Compound, Symmetry, Case, lab value, Theory, Remark, Result
hexagonal CoPd, "P-6m2, no. 187", "(11-20) surface plane, t_film = 7.9 Å", -, DFT-PBE, -, DOS near E_F (about ±0.2 eV) 1.192 states/eV per atom; degree of spin polarisation around E_F -75.66 %; maximum spin magnetic moment on a single atom 2.057 μB
antifluorite Mg2Sn, Fm-3m, "(111) surface, 15.7 Å film", -, DFT-PBEsol, -, CBM depth below vacuum 3.2 eV
tetragonal NaAgSc2Se4, "P4/mmm, no. 123", -, -, DFT-PBEsol, -, DOS near E_F (about ±0.4 eV) 0.238 states/eV per atom
beta-Si3N4, P63/m, "(0001) surface, 4.4 Å film", -, PBE+D3(BJ), -, ionization potential 5.7 eV
trigonal H2NiO2, "P-3m1, no. 164", -, "ordered moment 2 μB (beta, brucite type, powder, for Ni, neutron diffraction)", rev-vdW-DF2, -, maximum spin magnetic moment on a single atom 1.587 μB
tetragonal strontium titanate, "I4/mcm, no. 140", -, "SrTiO3 (Pm-3m): electronic permittivity 6.1 (refractive index squared), refractive index 2.49 (average index); SrTiO3 (phase not stated): size of the birefringence 0.0024 (single crystal, fully 18O-substituted, approximate low-temperature maximum, under 1.40 kV/cm along [110], rotating analyzer)", DFT-PBEsol, -, average high-frequency dielectric constant 6.374; isotropically averaged refractive index n(λ → ∞) 2.525; n_e − n_o 0.006
orthorhombic InGa2As3, "Imm2, no. 44", "(1 0 0) surface plane, t_film = 6.1 Å", -, HSEsol, -, calculated band gap 0.8 eV
hexagonal WMo2C3, "P-6m2, no. 187", -, -, DFT-r2SCAN, -, lattice constant a 2.915 Å; length of lattice vector c 8.484 Å
perovskite YTiO3, "Pnma, no. 62", "(0 0 1) surface plane, t_film = 10.4 Å", "bulk YTiO3 (Pnma): band gap 1.0 eV (Mott gap, approximate)", DFT-PBEsol, -, calculated band gap 0.0 eV
PbSe (lead selenide), -, two-dimensional structure, -, DFT-r2SCAN, -, CBM depth below vacuum 2.9 eV
berndtite (tin disulfide), "P-3m1, no. 164", "two-dimensional structure, 4-layer-thick film", SnS2 (P-3m1): band gap 2.27 eV (monolayer), optB86b-vdW, -, calculated band gap 1.4 eV
MnSbS2Br, C2/m, "(010) surface, 3.8 Å film", -, DFT-PBE, -, net magnetization 1.0 μB/atom
monoclinic PdTa2S4Se2, "C2/m, no. 12", -, -, DFT (LDA), doubtful: it includes the strain energy of another functional's geometry, formation energy from the elements -1.0 eV/atom
trigonal ordered In0.5Ga0.5N, "P3m1, no. 156", "(11-20) surface plane, t_film = 10.1 Å", -, revPBE+D3(BJ), -, ionization potential 5.2 eV
CoCu, P63/mmc, "(10-10) surface, 6.4 Å film", -, DFT-PBEsol, -, maximum spin magnetic moment on a single atom 1.679 μB
ilmenite zinc metastannate, -, -, -, MACE-MPA-0 (machine-learned potential), -, mean atomic volume 12 Å^3/atom
2H ε-gallium selenide, -, "two-dimensional structure, 2-layer-thick film", GaSe (phase not stated): electron affinity 3.35 eV, PBE+D3(BJ), -, CBM depth below vacuum 4.0 eV
orthorhombic ordered Al0.5Ga0.5H3, "Imma, no. 74", -, -, DFT-r2SCAN, -, ΔE_mix vs. Fd-3m AlH3 and Fd-3m GaH3 13.16 meV per atom
rhombohedral ordered AlP0.75As0.25, "R3m, no. 160", "(11-20) surface plane, t_film = 7.9 Å", -, DFT-PBE, -, E_surf 0.8 J m-2
orthorhombic Hf2Ti2NbC3N2, "Imm2, no. 44", -, -, DFT-PBE, -, DOS near E_F (about ±0.4 eV) 0.314 states/eV per atom
ε-Cu3Sn, "Pmmn, no. 59", "(1 0 0) surface plane, t_film = 6.4 Å", -, DFT (LDA), -, vacuum work function 4.8 eV
monoclinic Cd2P3Cl, "C2/c, no. 15", "(0 0 1) surface plane, t_film = 11.3 Å", -, HSE06@PBE, -, calculated minimum direct band gap 0.539 eV
monoclinic Ga3AlP2Sb2, "Cm, no. 8", "Se atom occupying a Sb lattice site (Se_Sb) (next to 2 Al and 2 Ga), 1 out of 8", -, DFT-r2SCAN, -, lattice constant a 15.05 Å; length of lattice vector b 4.112 Å; length of lattice vector c 7.060 Å; ⟨d⟩ from the doped site to its 4 NNs 2.588 Å; relative change in volume per atom -0.881 %
rhombohedral ordered Cd0.5Zn0.5O, "R3m, no. 160", "(11-20) surface plane, t_film = 8.3 Å", -, DFT (LDA), -, calculated minimum direct band gap 0.739 eV